{"formula": "trigonal BaRu2O6 (barium ruthenium oxide)", "sg": "#162", "xc": "PBEsol", "remark": "without LO-TO splitting", "maximum zone-center phonon frequency (no LO-TO splitting) [cm-1]": 657}
{"formula": "rhombohedral lanthanum iron oxide", "xc": "HSE06", "atomic volume [Å³/atom]": 12.2, "measured": "LaFeO3 (Pnma): volume 12.10 Å³/atom (50 K, diffraction)"}